DFT results

Sn2SiGe3 [Imm2], +1% equibiaxial strain in (001) | GFN1-xTB (tight binding) | V/N: 26.6 Å^3/atom
CO2 [P6_422] | rev-vdW-DF2 | V/N: 8.3 Å^3/atom [measured: CO2 (Pa-3): volume = 14.82 Å³/atom (150 K, diffraction)]
Ni2Pt2GeSi3 [Pm], under 2.5 GPa pressure | GGA-PBE | V/N: 14.1 Å^3/atom
γ-GaSe [R3m] | PET-MAD-S 1.6+D3(BJ) (machine-learned potential) | V/N: 24.4 Å^3/atom [measured: GaSe (P63/mmc): volume = 24.24 Å³/atom (diffraction)]